DFT results

Q: What does rev-vdW-DF2 give for ScZn2Se3F (P-6m2)?
A: The calculated energy band gap is 0.90 eV.

Task: estimate the HSE06@PBE result for hexagonal GeSb4Te7 (P-3m1) (+2% biaxial strain in the (0001) plane, other dimensions held) (remark: doubtful: the step to a band edge, which was taken from another method's bands, may not hold here).
Answer: calculated smallest valence-to-conduction band gap at the same k-point 0.313 eV

Q: What does DFT (PBE) give for ordered Ge0.25Si0.75 (R3m) (+4.5% (0001) biaxial strain, out-of-plane dimension fixed)?
A: The lowest ω_opt(Γ) (< 0 if imaginary) is 97.36 cm-1.

Task: estimate the DFT (PBEsol) result for ordered W0.5Mo0.5O3 (P2_1) (+2.25% uniaxial deformation along [100]) (remark: doubtful: the cells may differ in a second way, such as a distortion that only some of them made, so their differences needn't come from the stated change).
Answer: CBM effective mass 0.42 m0

Q: What does TPSS give for K2PbClF6 (Fm-3m) (remark: doubtful: it includes the strain energy of another functional's geometry)?
A: The ΔE_f is -1.89 eV per atom.

Q: What does DFT (PBE) give for Pt2NCl (P-4m2) (+1.6% (001) biaxial strain, out-of-plane dimension fixed)?
A: The calculated energy band gap is 0.00 eV.

Task: estimate the DFT (r2SCAN) result for RhPtAl2 (P4/mmm).
Answer: cell volume per atom 13.8 Å^3/atom

Q: What does SevenNet-0 (machine-learned potential) give for Ga2AlNP2 (Imm2) (P = 20 GPa)?
A: The lowest ω_opt(Γ) (< 0 if imaginary) is 80.97 cm-1.

Q: What does MACE-MPA-0 (machine-learned potential) give for MgPbSe2 (R-3m) (remark: without LO-TO splitting)?
A: The maximum zone-center phonon frequency (no LO-TO splitting) is 213 cm-1.

Task: estimate the PET-OMAD-S (machine-learned potential) result for MoRh (R-3m) (+2% (0001) biaxial strain, out-of-plane dimension fixed).
Answer: E_strain 19.54 meV per atom and mean in-plane stress (negative in compression) 10.85 GPa

Q: What does DFT (PBE) give for MnFePtPd9 (P3m1)?
A: The cell volume per atom is 15.1 Å^3/atom.

Task: estimate the DFT (PBE) result for AuCu2In (F-43m).
Answer: cell volume per atom 16.1 Å^3/atom

Q: What does DFT (PBEsol) give for HfSnO4 (P2_1/c)?
A: The unit-cell edge length a is 5.780 angstrom, the cell length b is 4.790 angstrom, the c lattice constant is 5.762 angstrom, the crystallographic density D_x is 8.123 g/cm³, the average distance from each atom to its closest neighbor is 2.065 angstrom and the β (conventional cell) is 112.2 °.

Q: What does PET-OMAD-S+D3(BJ) (machine-learned potential) give for rutile MgF2 (biaxial ε_∥ = -3.6%, (001) plane) (remark: without LO-TO splitting)?
A: The maximum zone-center phonon frequency (no LO-TO splitting) is 565 cm-1.
As measured, unstrained MgF2 (P42/mnm) has a highest zone-centre phonon of 515 cm⁻¹ (polarized Raman scattering at room temperature).

Q: What does DFT (PBE) give for ordered Sn0.25Ge0.5Si0.25O2 (P3)?
A: The ΔE_f is -1.81 eV per atom.

Q: What does TPSS give for Cu2CoSn (Fm-3m)?
A: The density of states within about 0.2 eV of the Fermi energy is 0.655 states/eV per atom, the ⟨v_F⟩ is 3.947 10⁵ m/s, the spin polarization around the Fermi energy is -49.41 % and the largest local spin magnetic moment μ_spin is 1.364 μB.

Task: estimate the HSE06@PBE result for PbZrO3 (Amm2) (+3.38% [001]/[010] shear strain).
Answer: calculated energy band gap 3.56 eV

Task: estimate the PET-MAD-S 1.6 (machine-learned potential) result for ordered Si0.5Ge0.375Sn0.125 (Pm) (biaxial ε_∥ = +1.5%, (100) plane).
Answer: cell volume per atom 23.3 Å^3/atom

Task: estimate the DFT (LDA) result for ordered W0.25Mo0.75N (P-3m1) (-1% uniaxial deformation along [1-100]).
Answer: unit-cell edge length a 2.797 angstrom, c lattice constant 11.28 angstrom, crystallographic density D_x 11.39 g/cm³, average distance from each atom to its closest neighbor 2.141 angstrom, shortest N–neighbor distance in the first coordination shell 2.137 angstrom and longest N–neighbour distance in the first coordination sphere 2.161 angstrom

Q: What does rigid-ion Morse (force field) give for γ-Ni2SiO4 (biaxial ε_∥ = -1.2%, (111) plane)?
A: The E_strain is 3.510 meV per atom and the mean in-plane stress (negative in compression) is -5.053 GPa.

Task: estimate the PET-MAD-S 1.6 (machine-learned potential) result for Mg3Al4 (C2/m).
Answer: cell volume per atom 18.4 Å^3/atom

Task: estimate the DFT (PBE) result for Hf2Zr4C3N3 (C2/m) (biaxial ε_∥ = +2.4%, (100) plane).
Answer: unit-cell edge length a 10.28 angstrom, cell length b 4.740 angstrom, c lattice constant 6.721 angstrom, crystallographic density D_x 8.580 g/cm³, average distance from each atom to its closest neighbor 2.307 angstrom and shortest Zr–neighbor distance in the first coordination shell 2.310 angstrom

Q: What does DFT (PBE) give for Os2Fe3C (P4_12_12)?
A: The largest local spin magnetic moment μ_spin is 1.860 μB.

Task: estimate the DFT (r2SCAN) result for ScAs (Fm-3m) (on the lattice of YAs).
Answer: density of states within about 0.2 eV of the Fermi energy 0.091 states/eV per atom, G_H 37.27 GPa, VRH-averaged elastic modulus E 85.55 GPa, elastic tensor component C11 78.93 GPa, elastic tensor component C12 21.26 GPa and elastic tensor component C44 44.25 GPa